PBE+D3(BJ) run on Ga2NP (P3m1, #156), neutral P-site vacancy (site 1 of 3), 36-atom cell (remark: doubtful: the moment doesn't fit the electron count, so bands are partly filled on this k-mesh) finished: calculated HOMO-LUMO energy gap ΔE_HL = 0.000 eV
LDA (VWN) run on ZrSSe (R3m) finished: mean Fermi velocity ⟨v_F⟩ = 1.853 10⁵ m/s
GGA-PBEsol run on YScIn2N4 (R-3m), (11-20) surface, 8.3 Å film finished: average nearest-neighbor distance ⟨d_NN⟩ = 2.214 Å, separation of the film's two opposite outermost atomic planes = 6.835 Å, shortest nearest-neighbor distance = 2.075 Å
GGA-PBE run on W5Re2 (110) surface (C2/m, #12), 12.9 Å film (remark: doubtful: it includes the strain energy of another functional's geometry) finished: specific surface energy = 3.33 J/m²
BLYP run on Ni3CuAuAg3Sn4 (P2/m, #10) finished: volume per atom = 19.4 A^3/atom
HSE run on GaTe (gallium telluride), neutral Te-site vacancy in a sheet, 36-atom cell finished: calculated largest gap near E_F = 1.004 eV, calculated HOMO-LUMO energy gap ΔE_HL = 1.004 eV
r²SCAN run on Al3PAs2 (P3m1, #156) finished: compression modulus = 81 GPa
GGA-PBEsol run on WMoGe2Si2 (C2/m, #12) finished: volume per atom = 14.1 A^3/atom
SevenNet-0 (machine-learned potential) run on Zn2Al3 (C2/m, #12) finished: formation energy from the elements = 0.02 eV/atom
PET-OMat-S+D3(BJ) (machine-learned potential) run on HfSnSSe3 (P3m1), neutral Se vacancy (site 2 of 3), 24-atom cell, from the pure elements finished: ΔE_f = 1.52 eV
DFT-LDA run on ordered Ga0.5Al0.5Sb (11-20) surface (R3m, #160), 6.6 Å film (remark: doubtful: it includes the strain energy of another functional's geometry) finished: specific surface energy = 0.69 J/m²
HSE06@PBE run on CsSbO2 (001) surface (C2/c, #15), 7.1 Å film finished: calculated direct band gap = 3.592 eV
SevenNet-0 (machine-learned potential) run on BiTaO4 (bismuth tantalate) (I4_1/amd, #141), (110) surface, 5.3 Å film finished: specific surface energy = 0.53 J/m²
r²SCAN+D3(BJ)-ATM run on LiGeSi (11-20) surface (R3m, #160), 9.7 Å film finished: average DOS within approximately ±0.2 eV of the Fermi level = 0.262 states/eV per atom
SevenNet-l3i5 (machine-learned potential) run on ordered NbAs0.5P0.5 (Pc, #7) finished: volume per atom = 17.0 A^3/atom
DFT-LDA run on In2S3 (R-3c), Cd substituting for In, 12.5% Cd finished: calculated largest gap near E_F = 0.629 eV, calculated HOMO-LUMO energy gap ΔE_HL = 0.000 eV [experiment: undoped In2S3 (I41/amd): band gap 2.12 eV (powder, optical characterisation)]
GGA-PBE run on ordered Sc0.6Ga0.4N (I4/mmm, #139) finished: m_e* = 0.27 m0
GGA-PBE run on MoTe4Br (P-1, #2) finished: calculated direct band gap = 0.827 eV
rVV10 run on 2H-tungsten ditelluride, ultrathin sheet, 2 layers finished: orientationally averaged effective hole mass (harmonic average) = 0.418 m0
PET-OMAD-S (machine-learned potential) run on CuAl3 (P-3m1, #164) finished: formation energy from the elements = -0.03 eV/atom
GGA-PBE run on PbAl2HfO6 (11-20) surface (P-3m1, #164), 3.5 Å film finished: average nearest-neighbor distance ⟨d_NN⟩ = 1.906 Å, separation of the film's two opposite outermost atomic planes = 2.294 Å, shortest nearest-neighbor distance = 1.746 Å
AM05 run on cubic barium stannate (Pm-3m, #221), La incorporated on the Ba sublattice, 1 in 8 (remark: doubtful) finished: substitution energy = -1.07 eV
AM05 run on In4GaPAs4 (100) surface (I-4m2, #119), 4.2 Å film finished: electron affinity χ = 3.63 eV
LAK run on Sn2GeSe6 (P-31m, #162), ultrathin sheet, 1 layer (remark: doubtful: it includes the strain energy of another functional's geometry) finished: formation energy from the elements = -0.20 eV/atom